In experiments on undoped CaTa4O11 (P6322), the band gap is 4.4 eV (powder). revPBE0 gives Se substituting for O (site 3 of 3) in CaTa4O11 (P6322) (1 in 22) a calculated widest gap near the Fermi level of 3.913 eV and a calculated gap between filled and empty levels of 3.913 eV.